First-principles data

formula	space group	case	theory	remark	volume [Å^3/atom]	expt.
Y<sub>2</sub>GeSiO<sub>7</sub>	Cm	biaxial ε<sub>∥</sub> = -1%, (001) plane	MACE-MPA-0 (machine-learned potential)	-	14	-
gallium telluride	R3m	-	DFT-LDA	-	29	GaTe (C2/m): volume 29.94 Å³/atom (diffraction)
BaCaTi2O6	Amm2	-	MACE-MPA-0 (machine-learned potential)	-	13	-
L12 Co<sub>3</sub>Ti	Pm-3m	-	DFT (PBE)	-	12	volume 11.80 Å³/atom (diffraction)
CaSrHf2O6	P4/mmm	-	DFT (PBEsol)	-	14	-
CsCl-type HgLa	Pm-3m	-	DFT (r2SCAN)	-	30	volume 28.25 Å³/atom (diffraction)
Ge<sub>2</sub>ZrSiO<sub>6</sub>	Pmm2	-	DFT (PBEsol)	-	12	-
TiNbSi4	P21/m	-	DFT (PBEsol)	-	14	-
SiGe	P3m1	-	PET-MAD-S 1.6 (machine-learned potential)	-	21	-
Cu<sub>2</sub>Pb	I4/mmm	-	DFT (PBE)	-	18	-
monoclinic In2GaAlSb4	Cm, #8	-	PBE+D3	-	33	-
ZrHf<sub>3</sub>O<sub>8</sub>	Amm2	+1% axial strain in the [001] direction	DFT (PBEsol)	-	11	-
Al<sub>5</sub>PAs<sub>4</sub>	Cm	-	GFN1-xTB (tight binding)	-	22	-
NbZrPbSnO<sub>6</sub>	Imm2	-	DFT (PBEsol)	-	14	-
Pb<sub>5</sub>S<sub>4</sub>Se	I4/mmm	at 3 GPa	DFT (r2SCAN)	-	26	-
BST50	Fm-3m	biaxial ε<sub>∥</sub> = +1%, (001) plane	DFT (r2SCAN)	-	13	-
alpha-quartz silica	-	biaxial ε<sub>∥</sub> = -2%, (0001) plane	PET-OMAD-S+D3(BJ) (machine-learned potential)	-	12	unstrained SiO2 (P3221): volume 12.57 Å³/atom (diffraction)
SnMgNa<sub>2</sub>	P6<sub>3</sub>/mmc	biaxial ε<sub>∥</sub> = +1.5%, (0001) plane	PET-OMat-S (machine-learned potential)	-	29	unstrained SnMgNa2 (P63/mmc): volume 27.85 Å³/atom (293 K, diffraction)
Zn<sub>3</sub>Mg<sub>2</sub>O<sub>5</sub>	Imm2	-2% axial strain in the [100] direction	MACE-MPA-0 (machine-learned potential)	-	12	-
NiPtCo<sub>6</sub>	P-6m2	-0.8% axial strain in the [0001] direction	SevenNet-l3i5 (machine-learned potential)	-	11	-
PdNiLi<sub>4</sub>As<sub>4</sub>	C2/m	-	DFT-LDA	-	17	-
hcp copper	-	-	EAM (force field)	-	12	Cu (Fm-3m): volume 11.81 Å³/atom (diffraction)
AgNa<sub>3</sub>O	Pm-3m	biaxial ε<sub>∥</sub> = -2.4%, (001) plane	DFT-LDA	-	18	-
SnCu<sub>3</sub>Ag<sub>3</sub>Sb	Pmm2	biaxial ε<sub>∥</sub> = -1%, (001) plane	DFT (PBEsol)	-	16	-
InGaSb2	P3m1	-	DFT-LDA	-	31	-
In2SbCl	R-3m	at 2 GPa	DFT (PBE)	-	29	-
BiSc<sub>2</sub>LaO<sub>6</sub>	R3	-	MACE-MPA-0+D3(BJ) (machine-learned potential)	-	14	-
SnWS4	P2/m	at 3 GPa	DFT-LDA	-	19	-
TiO2	P3121	+2.4% biaxial strain in the (0001) plane	Buckingham (force field)	-	22	unstrained TiO2 (P42/mnm): volume 10.38 Å³/atom (diffraction)
TiSi<sub>2</sub>O<sub>6</sub>	C222	-	DFT (PBEsol)	-	16	-
rutile-type tungsten dioxide	-	-	DFT (PBEsol)	doubtful	11	WO2 (P21/c): volume 11.09 Å³/atom (diffraction)
MoSnSe<sub>2</sub>S<sub>2</sub>	P-6m2	-	PBE+D3(BJ)	-	21	-